First-principles data

- C54 TiSi2 (space group Fddd): DFT (PBEsol) heat of formation -0.7 eV per atom; vs lab value: formation enthalpy = -160 kJ/mol (mass spectrometry)